formula; space group; system; expt.; theory; remark; result
potassium scandium tantalum chloride K4ScTaCl12; R-3m; -; -; PW91; doubtful: it includes the strain energy of another functional's geometry; formation energy -1.9 eV/atom
HfTiO4; P-421m; on the lattice of HfSnO4; -; DFT-PBEsol; without LO-TO splitting; highest zone-center phonon frequency 726 cm-1
B2 ScAl; -; (001) biaxial strain, ε = -1.2%; -; DFT (LDA); -; volume 18 Å³/atom
Si4CSn3; Pm; at 0.5 GPa; -; DFT (r2SCAN); -; "lattice constant a 5.637 Å; lattice constant b 3.860 Å; lattice constant c 8.025 Å; density 4.570 g/cm³; mean distance to the nearest neighbour 2.236 Å; shortest distance from Si to its first shell of neighbours 1.902 Å"
magnesium cadmium tin oxide MgCdSn2O6; Cm; ε = -3% along [100], all other strain components zero; -; DFT-PBE; -; "mean distance to the nearest neighbour 2.041 Å; shortest distance from O to its first shell of neighbours 1.972 Å; longest distance from O to its first shell of neighbours 2.244 Å"
ordered Mg0.75Zn0.25O; Cmmm; under uniaxial strain of -1.6% in the [010] direction; -; DFT-PBE; -; lowest optical phonon at the zone centre (negative if imaginary) 143.4 cm⁻¹
copper cadmium zinc oxide CuCd3Zn2O6; P3m1; -; -; DFT (LDA); -; net magnetic moment 0.0 μB/atom
tantalum vanadium nitride Ta4VN5; P-6m2; (0001) biaxial strain, ε = -1.6%; -; DFT-PBEsol; -; volume 10 Å³/atom
NiRu intermetallic; P4/mmm; -; -; DFT (r2SCAN); -; volume 12 Å³/atom
nickel germanide Ni2Ge; P63/mmc; -; -; DFT-PBEsol; -; volume 11 Å³/atom
Sn5SSe2Te2; Cm; -; -; DFT-PBE; doubtful: it includes the strain energy of another functional's geometry; formation energy -0.3 eV/atom
barium tin lead oxide Ba2SnPbO6; P4/mmm; -; -; SCAN; doubtful: it includes the strain energy of another functional's geometry; formation energy -2.2 eV/atom
hexagonal La2O3; -; -; La2O3 (Ia-3): volume 18.62 Å³/atom (diffraction); PBEsol+D3; -; volume 16 Å³/atom
beryllium cadmium mercury selenide BeCd2HgSe4; Pmm2; -; -; DFT (LDA); "doubtful; without LO-TO splitting"; highest zone-center phonon frequency 492 cm-1
potassium chromium selenide KCrSe2; R3m; -; -; PET-OMat-S (machine-learned potential); -; formation energy -0.8 eV/atom
RbNbO3; P4mm; -; -; DFT-PBEsol; -; "elastic constant C33 34.87 GPa; elastic constant C44 33.57 GPa"